Ba2TiSnO6 (P4mm), +3% uniaxial strain along [110], other dimensions held by PBEsol → E_strained − E_unstrained 9.396 meV/atom, longitudinal stress in uniaxial tension (+) or compression (−) 7.397 GPa
VWSi4 (Cmmm) by r2SCAN → E_form -0.4 eV atom⁻¹
MoO3 (Cmcm), biaxially strained by +2% in the (010) plane by rev-vdW-DF2 → largest Mo–ligand distance in the first coordination shell 1.679 Å, out-of-plane strain normal to (010) -2.483 %
TiCo2Al (P4/mmm), -0.8% [001] uniaxial strain by SevenNet-0 (machine-learned potential) (remark: without LO-TO splitting) → top zone-centre optical mode 330 cm^-1
PdTe2 (P-3m1) by LAK → theoretical Eg 0.0 eV [expt.: band gap 0 eV (a metal, no gap)]
La2ScIn9 (P-3m1), +1% biaxial strain in the (0001) plane by PBEsol (remark: doubtful) → E_strained − E_unstrained 1.706 meV/atom
cubic SrTiO3 (Pm-3m), +1.5% biaxial strain in the (001) plane by GW (G0W0@PBE) → theoretical Eg 3.2 eV [expt.: unstrained SrTiO3 (cubic perovskite, Pm-3m): band gap 3.2 eV]
ZnBi2O6 (Pmn21), uniaxially strained by +2.4% along [010], zero transverse strain by PBE → average nearest-neighbor distance ⟨dNN⟩ 2.095 Å, smallest first-neighbour distance of bismuth 2.121 Å, largest Bi–ligand distance in the first coordination shell 2.236 Å
TiNbS3Se (P3m1) by rev-vdW-DF2 → atomic volume 20 Å3/atom
C (Fd-3m) by LDA → theoretical Eg 4.2 eV [expt.: band gap 5.48 eV (diamond, 298 K)]
Tl2MnCoBr6 (P-3m1), biaxially strained by +0.75% in the (0001) plane by PBE → D(E) averaged from about 0.2 eV below to about 0.2 eV above EF 0.702 states/eV per atom, largest local spin magnetic moment μ_spin 4.239 μ_B, E_strained − E_unstrained 0.200 meV/atom, ⟨σ∥⟩ (tension positive) 0.193 GPa
CaInCrF6 (P321) by PBE+U → atomic volume 17 Å3/atom
WPBr (P-6m2), on the lattice of WPI by PBE+D3(BJ) → D(E) averaged from about 0.2 eV below to about 0.2 eV above EF 0.990 states/eV per atom
Al2Ga3N3P2 (R3m) by LDA → E_form -0.6 eV atom⁻¹
Mo12Pt2AgAl (P2/m), biaxially strained by -2% in the (010) plane by EAM (force field) → atomic volume 16 Å3/atom
Al12PbSn (P4/mmm), at 6 GPa by PBE → theoretical Eg 0.0 eV
GeSn2N4 (P21/m), +1.8% [100]/[010] shear strain by r²SCAN+D3(BJ) (remark: doubtful) → direction-averaged hole mass mh (harmonic mean) 5.181 m_0
AgFePO4 (P21/c) by r2SCAN → theoretical k-mesh bandgap (can be wider than the actual bandgap, values under 0.1 eV given as 0) 0.52 eV
Sr2NiMoO6 (Fm-3m), biaxially strained by +2% in the (001) plane by LDA → largest local spin magnetic moment μ_spin 1.542 μ_B [expt.: Sr2NiMoO6 (I4/m): ordered moment 1.88 μB (for Ni, at 20 K, by neutron diffraction, on a powder)]
Sb2Te3, two-dimensional (2D) nanosheet, under an in-plane biaxial strain of -3% by PBE (remark: without LO-TO splitting) → top zone-centre optical mode 181 cm^-1
HfSiSe (P4/nmm) by PBEsol → C13 85.68 GPa, C33 192.8 GPa, C44 99.03 GPa
TaIrO4 (P21/c) by PBEsol (remark: doubtful: the gap is so narrow that the bands may be inverted) → direction-averaged hole mass mh (harmonic mean) 1.008 m_0
InGa3AlSb5 (Imm2), biaxially strained by +1.2% in the (001) plane by PBE+D4 → atomic volume 31 Å3/atom
EuPb3 (P4/mmm), +3.6% shear strain between [110] and [001] by PBEsol → average nearest-neighbor distance ⟨dNN⟩ 3.380 Å, smallest first-neighbour distance of europium 3.380 Å, largest Eu–ligand distance in the first coordination shell 3.468 Å
Si2CO6 (C2), +2.4% [010] uniaxial strain by PBE → theoretical Eg 6.4 eV
SnGe (F-43m) by WC → E_form 0.0 eV atom⁻¹
Ba2FeNbO6 (P4/mmm), -3% biaxial strain in the (110) plane, other dimensions held by PBEsol (remark: not the ground state) → D(E) averaged from about 0.2 eV below to about 0.2 eV above EF 0.259 states/eV per atom, spin polarisation near the Fermi level -37.42 %, largest local spin magnetic moment μ_spin 2.979 μ_B, E_strained − E_unstrained 25.80 meV/atom, ⟨σ∥⟩ (tension positive) -10.71 GPa
NaSrIn3P4 (P-43m) by r²SCAN+rVV10 → direction-averaged hole mass mh (harmonic mean) 0.266 m_0
BaFeCoAs2 (I-4m2) by PBE → atomic volume 20 Å3/atom
Na3Sb (Pmm2), +1.6% [010] uniaxial strain by SevenNet-l3i5 (machine-learned potential) → atomic volume 29 Å3/atom [expt.: unstrained Na3Sb (P63/mmc): volume 29.48 Å³/atom (diffraction)]
ordered Mg0.25Zn0.75Se (Cm) by PBEsol → effective mass of electrons 0.11 m_0
CdAs2 (I4122) by r2SCAN → a 8.052 Å, unit-cell parameter c 4.711 Å, mass per unit volume 5.703 g/cm³, average nearest-neighbor distance ⟨dNN⟩ 2.537 Å [expt.: a = 7.954, c = 4.678 Å (tetragonal, 300 K), density 5.88 g/cm³ (tetragonal)]